Calculated properties

Task: estimate the r2SCAN+rVV10 result for Sr2RhZn (R3m, no. 160).
Answer: total magnetic moment per atom 0.00 μB per atom

Q: What does r2SCAN+rVV10 give for Zr2RhCu (P21/m)?
A: The total magnetic moment per atom is 0.00 μB per atom.

Task: estimate the HSE06 result for sodium germanate (Cmc2_1, no. 36).
Answer: total magnetic moment per atom 0.00 μB per atom

Task: estimate the r2SCAN result for GdBiS3 (R3c, no. 161) (remark: the magnetic order is undecided).
Answer: total magnetic moment per atom 0.00 μB per atom

Q: What does r2SCANh give for MoAl35As18P18 (Pm, no. 6) (remark: the magnetic order is undecided)?
A: The total magnetic moment per atom is 0.04 μB per atom.

Task: estimate the r2SCAN result for Mg2Co2I (P6_3/mmc, no. 194).
Answer: total magnetic moment per atom 0.00 μB per atom

When YCo9Si4 (I4/mcm) is measured, the saturation moment per atom is 0.1143 μB (polycrystal, 2 K, magnetisation).
Q: What does r2SCAN give for YCo9Si4 (I4/mcm)?
A: The total magnetic moment per atom is 0.72 μB per atom.

Task: estimate the r2SCAN+rVV10 result for TlEr3Te2 (Immm, no. 71) (remark: 4f moments left out).
Answer: total magnetic moment per atom 0.00 μB per atom

Task: estimate the r2SCAN result for Ag2Te2O7 (Imma, no. 74).
Answer: total magnetic moment per atom 0.00 μB per atom

Q: What does r2SCAN give for ZrNbSb (Pnma)?
A: The total magnetic moment per atom is 0.00 μB per atom.

Q: What does r2SCAN+rVV10 give for TbAgGa2 (Pnma) (remark: 4f moments left out)?
A: The total magnetic moment per atom is 0.00 μB per atom.

Q: What does r2SCAN+rVV10 give for ZnInGaO4 (R3m)?
A: The total magnetic moment per atom is 0.00 μB per atom.

Task: estimate the r2SCAN+rVV10 result for As2TeSe2 (C2/m, no. 12).
Answer: total magnetic moment per atom 0.00 μB per atom

Task: estimate the r2SCAN+rVV10 result for calcium orthotellurate (P2_1/c, no. 14).
Answer: total magnetic moment per atom 0.00 μB per atom

Q: What does r2SCAN give for Pr15BiI16O80 (C2, no. 5) (remark: 4f moments left out)?
A: The total magnetic moment per atom is 0.00 μB per atom.

Q: What does r2SCAN give for ScGaO3 (Pnma, no. 62)?
A: The total magnetic moment per atom is 0.00 μB per atom.